Computed values

compound & space group & case & functional & result & lab value \\
\hline
MoSSe & P-6m2, hexagonal & -1.6% uniaxial strain along [1-100] & LDA+SOC & calculated band gap 0.7 eV & MoSSe (P3m1): optical gap = 1.68 eV (film, 1 layer, photoluminescence) \\
KLaSn2O6 & P4/mmm, tetragonal & - & MACE-MPA-0 (machine-learned potential) & lowest q = 0 optical phonon frequency ν_opt (minus sign if imaginary) 48.62 cm-1 & - \\
ordered Ga1.5In0.5O3 & Cm, monoclinic & at 2.5 GPa & GGA-PBE & a-axis length 12.68 angstrom; b lattice parameter 3.159 angstrom; c 5.977 angstrom; volumetric mass density 5.981 g/cm^3; mean NN distance 1.901 angstrom; shortest In–X distance (X in the first shell) 2.115 angstrom & - \\
WReO6 & - & two-dimensional structure, +4.8% biaxial strain in its plane & GGA-PBE & lowest q = 0 optical phonon frequency ν_opt (minus sign if imaginary) -241.8 cm-1 & - \\
TaNb3C2N2 & Cm & +2% uniaxial strain along [010] & LDA & cell volume per atom 12 Å^3/atom & - \\
HfFe6Ga6 & Immm, orthorhombic & +3% biaxial strain in the (001) plane & LAK & magnetization M 1.1 μB per atom & - \\
Ti5RuAlC3 & R3m, rhombohedral & +3% uniaxial strain along [0001] & MACE-MPA-0 (machine-learned potential) & strain energy 9.116 meV/atom; axial stress under uniaxial loading (tensile positive) 7.753 GPa & - \\
Hf3Si3N8 & Imm2, orthorhombic & at 4 GPa & HSE06@PBE & calculated band gap 2.7 eV & - \\
PbCdS2 & P3m1, trigonal & - & r²SCAN & cell volume per atom 30 Å^3/atom & - \\
ordered K1.5Na0.5CrO4 & P-3m1, trigonal & +2% uniaxial strain along [0001] & SevenNet-0 (machine-learned potential) & strain energy 0.913 meV/atom; axial stress under uniaxial loading (tensile positive) 0.856 GPa & - \\
FeCo2Ni & P4/mmm & - & GGA-PBE & cell volume per atom 11 Å^3/atom & - \\
K2Hg3Pb2S8 & C2, monoclinic & - & GGA-PBEsol & directionally averaged hole effective mass (harmonic mean) 0.919 m_0 & - \\
SnSc2Te4 & R-3m, rhombohedral & - & rVV10 & cell volume per atom 32 Å^3/atom & - \\
CFTSe & I-42m, tetragonal & - & HSE & maximum spin magnetic moment on a single atom 3.504 μB & - \\
InI3 & - & sheet & GGA-PBEsol & directionally averaged hole effective mass (harmonic mean) 0.582 m_0 & - \\
Ba2LaTaO6 & R-3, rhombohedral & - & LDA & lowest q = 0 optical phonon frequency ν_opt (minus sign if imaginary) 35.31 cm-1 & - \\